DFT results

delafossite AgInO2 (R-3m, no. 166); PBE0; lattice constant a 3.294 Å; lattice constant c 18.886 Å; vs lab value: a = 3.276, c = 18.875 Å (3-layer polytype, powder X-ray diffraction)
In1 P1; revTPSS; TO phonon at Γ 287 cm⁻¹; vs lab value: zone-centre TO phonon = 9.11 THz, or 304 cm⁻¹ (cubic)
Ca3 Fe2 O12 Si3 (Ia-3d, no. 230); DFT-LDA; calculated least direct gap 0.66 eV
B2 ScRu (Pm-3m, no. 221); PBE0; lattice constant a 3.188 Å; vs lab value: a = 3.203 Å (CsCl type)